* AgInS₂ (Pna2₁): HSE06 computed energy band gap 1.66 eV; vs measured: band gap = 1.94 eV (powder, diffuse reflectance)